Calculated properties

crystal  space group  system  theory  result  expt.
NO₂  P2₁  -  r2SCAN+rVV10  average volume per atom 11.8 Å³ per atom  NO2 (P21/c): volume 13.54 Å³/atom (228 K, diffraction)
copper tungsten molybdenum oxide Cu₂WMoO₈  P-1  -  r²SCAN  maximum on-site magnetic moment 0.67 Bohr magnetons; saturation magnetic polarisation J_s 0.00 T; magnetic energy difference ΔE = E_other − E_FM (lowest-energy other order) -18 meV per magnetic atom  -
TaNb2B4  Immm  (010) surface  r²SCAN  vacuum work function 3.96 eV  -
silver bismuth sulfide AgBi₄S₇  Cm  -  r2SCAN+rVV10  crystallographic density D_x 6.61 g/cm^3; decomposition energy (negative if stable) 46 meV/atom; cohesive energy 3.26 eV atom⁻¹; DOS at E_F 0.36 per eV per atom  -
chromium vanadium oxide CrV₂O₄  I4₁/amd  -  r²SCAN  maximum on-site magnetic moment 2.95 Bohr magnetons; saturation magnetic polarisation J_s 1.28 T; magnitude of the spin polarisation P at the Fermi energy 100 %; magnetic energy difference ΔE = E_other − E_FM (lowest-energy other order) 10 meV per magnetic atom  -
Sr2Nb2O7  Fd-3m  -  HSE06  calculated bandgap 2.24 eV  Sr2Nb2O7 ((110) layered perovskite, Cmc21): band gap 4.1 eV
BaPbScTaO₆  R3m  -  DD-r2SCANH with spin-orbit coupling  E_g^dir − E_g (DD-r2SCANH) 0.18 eV  -
HgZn3Te4  I-42m  -  HSE06  calculated lowest direct bandgap 1.62 eV; calculated E_gap with SO coupling 1.32 eV  -
Ti13Mo4Pt15N6  Pm-3m  (111) surface  r²SCAN  surface energy 2.13 J/m2  -
K3Ca12Bi4Se3Br9  Pm-3n  -  r²SCAN  average volume per atom 31.6 Å³ per atom  -
calcium silicide Ca₅Si₃  P6₃/mcm  (30-34) surface plane  r²SCAN  vacuum work function 2.73 eV  -
LiHgAl₃Si₃O₁₂  P-1  -  r²SCAN  average volume per atom 10.3 Å³ per atom  -
barium gallium selenide Ba₃GaSe₅  P-1  (010) surface plane, slab: large  the study of adsorption in HSE06 (starting from r2SCAN+rVV10's structures)  HSE06 ΔE_ads(H) 0.81 eV  -
ScSbS₃  Pnma  -  r²SCAN  formation energy -1.25 eV atom⁻¹  -
Nb4SiS4  Ibam  no spin  r²SCAN  average volume per atom 21.4 Å³ per atom  -
NaTl₃Cr₂V₂Cl₁₂  P1  -  HSE06  calculated bandgap 3.10 eV  -
Zn₂SnSiN₄  Pc  -  r²SCAN  net magnetic moment μ 0.00 Bohr magnetons per atom  -
Al₃₁Bi₂Sb₁₅As₁₆  P1  -  HSEsol  calculated E_gap with SO coupling 0.62 eV; crystallographic density D_x 4.31 g/cm^3; decomposition energy (negative if stable) 50 meV/atom  -
Ba₃Sn₂(BO₃)₃Br  C222₁  -  r2SCAN+rVV10  net magnetic moment μ 0.00 Bohr magnetons per atom  -
L12 FePd3  Pm-3m  -  r²SCAN  ⟨γ⟩_Wulff 1.74 J/m2; Wulff area ratio A_{hkl}/A_total for the dominant form 50 %; degree of flatness of the equilibrium particle shape 1; elongation of the equilibrium crystal shape 1; Wulff crystal sphericity 0.96; formation energy of a 5-nanometer particle 0.039 eV atom⁻¹  -
VO(AsO₄)  P4₂/mbc  -  HSE06  calculated lowest direct bandgap 3.90 eV; calculated E_gap with SO coupling 3.88 eV  -
tantalum nitride Ta₈N₁₃  Amm2  -  r²SCAN  average volume per atom 12.9 Å³ per atom  -
zirconium lead oxide Zr₂PbO  P-3m1  -  r²SCAN  formation energy -1.37 eV atom⁻¹  -
YBi3O6  R3  element: O, temperature: 1200, vacancies: 2  PET-MAD corrected by SCAN, by classical dynamics  base-10 logarithm of the oxygen tracer diffusivity D* (or its upper bound) at 1200 K and 2% vacancies on the O sublattice, by MD using a DFT-corrected machine-learning potential -5.31 cm²/s; log₁₀ O-ion conductivity (or upper bound) at 1200 K with 2% O vacancies from MD with a DFT-corrected potential 0.21 S/cm; Arrhenius barrier E_act for O diffusion at a vacancy fraction of 2% on O sites, by MD with a DFT-corrected force field 0.58 eV  -